Formula	Symmetry	System	Theory	Result	measured
rhombohedral Bi4Te3Se3	R3m	-	r2SCAN+rVV10	E_form -0.37 eV atom⁻¹	-
hexagonal InGaS2	P-6m2	-	rev-vdW-DF2	density 4.25 g/cm^3	-
rhombohedral Cu3SbS3	R-3	-	a learned potential, harmonic, on a structure that the potential relaxed and DFT didn't	wavenumber of the lowest-lying q = 0 optical phonon computed with an ML potential (negative for an unstable mode) 41 cm-1; MLIP highest zone-center phonon frequency without the non-analytical correction 355 cm-1; phonon ω_min over cell-doubling q (ML potential, < 0 if imaginary) 10 cm-1; most negative phonon frequency (MLIP, 0 if no imaginary modes) 0 cm-1; highest phonon frequency from a machine-learned interatomic potential 363 cm-1; average phonon frequency from a machine-learning interatomic potential 174 cm-1	-
cubic URu3C	Pm-3m	-	r2SCAN+rVV10	volume 14.2 Å³ per atom	-
orthorhombic Nd4O4Se3	Amm2	-	r2SCAN+rVV10	volume 19.8 Å³ per atom	volume 19.66 Å³/atom (293 K, diffraction)
cubic BaAu	Fm-3m	-	DFT (r2SCAN)	theoretical band gap 0.00 eV	-
tetragonal BaPtSn3	I4mm	-	isotropic Eliashberg theory in PBEsol	superconducting Tc within the isotropic approximation to Eliashberg theory 0.0 K	-
Cs2NaAs7	P21	-	r2SCAN+rVV10	density 4.10 g/cm^3; energy relative to the most stable decomposition products 39 meV per atom; energy of cohesion 2.83 eV atom⁻¹	-
tetragonal LiNi4As2	P4_2/mnm	-	DFT (r2SCAN)	net magnetization 0.00 μ_B/atom	-
monoclinic CuZnF4	P2_1/c	-	DFT (r2SCAN)	maximum on-site magnetic moment 0.77 μ_B; magnetic polarization J 0.00 T; energy change from FM to the most stable non-FM ordering -1 meV per magnetic atom	-
Cs2Fe2U3O13	R-3m	-	r2SCAN+U	density 5.95 g/cm^3	-
trigonal ZnBe4S5	P3m1	-	hybrid DFT (HSE06)	E_form -1.11 eV atom⁻¹	-
trigonal cesium hexafluorostannate	P-3m1	-	hybrid DFT (HSE06)	theoretical band gap 8.00 eV	-
Cs2HgSbI6	Fm-3m	-	DFT (r2SCAN)	volume 45.9 Å³ per atom	-
cubic vanadium monoxide	Fm-3m	-	PBE+U	net magnetization 0.00 μ_B/atom	-
orthorhombic BeMnO2	Pna2_1	-	DFT (r2SCAN)	density 4.23 g/cm^3; energy relative to the most stable decomposition products 49 meV per atom; energy of cohesion 5.57 eV atom⁻¹	-
Y4O4S3	Amm2	-	DFT (r2SCAN)	density 4.61 g/cm^3; energy relative to the most stable decomposition products 27 meV per atom; energy of cohesion 6.51 eV atom⁻¹	-
Y3Sb	Pm-3m	-	DFT (PBE)	density 5.81 g/cm^3; energy relative to the most stable decomposition products 177 meV per atom; energy of cohesion 4.28 eV atom⁻¹; D(EF) 1.42 per eV per atom	-
tetragonal RuOCl3	P4_2/mnm	double counting: following, kelvin: 600	PBEsol+DMFT at 600 K	proportion of states on the magnetic ions at the poorer edge of the DMFT band gap, defined as 0 if the gap is absent or set by a broad band 0.0 %	-
monoclinic Pb4MnO5	P2_1/m	-	r2SCAN+U	net magnetization 0.00 μ_B/atom	-
trigonal Cu2MgS2	P-3m1	-	DD-r2SCANH with spin-orbit coupling	theoretical band gap 2.26 eV	-
monoclinic Zn2Mn2TeO8	C2/m	-	DFT (r2SCAN)	density 5.48 g/cm^3; energy relative to the most stable decomposition products 105 meV per atom; energy of cohesion 4.25 eV atom⁻¹	-
Li2MgF4	P4122	-	r2SCAN0	net magnetization 0.00 μ_B/atom	-
Sr3Mn2O7	I4/mmm	-	r2SCAN+rVV10	E_form -2.78 eV atom⁻¹	-
tetragonal CsIF8	I4mm	-	DFT (r2SCAN)	density 3.97 g/cm^3; energy of cohesion 2.69 eV atom⁻¹	-
orthorhombic BaSi6ON8	Pnnm	-	DFT (r2SCAN)	E_form -1.53 eV atom⁻¹	-
double perovskite Ba2MnWO6	Fm-3m	-	DFT (r2SCAN)	exothermicity of the CO2 uptake reaction 1.62 eV per molecule; first-step CO2 uptake by mass 8.4 %	-
rhombohedral CsZn2(BO3)Cl2	R32	-	hybrid DFT (HSE06)	theoretical band gap 5.70 eV	-
sodium sulfate-III	-	-	hybrid DFT (HSE06)	E_form -1.88 eV atom⁻¹	formation enthalpy -330.9 kcal/mol (III, 298 K)
orthorhombic LuIr2B2	Fddd	-	DFT (r2SCAN)	volume 14.3 Å³ per atom	-
hexagonal EuCdSi	P-6m2	-	DFT (r2SCAN)	density 6.41 g/cm^3; energy of cohesion 3.06 eV atom⁻¹; D(EF) 0.71 per eV per atom	-
tetragonal Ag2BaGeS4	I-42m	-	DFT (PBE)	E_form -0.79 eV atom⁻¹	-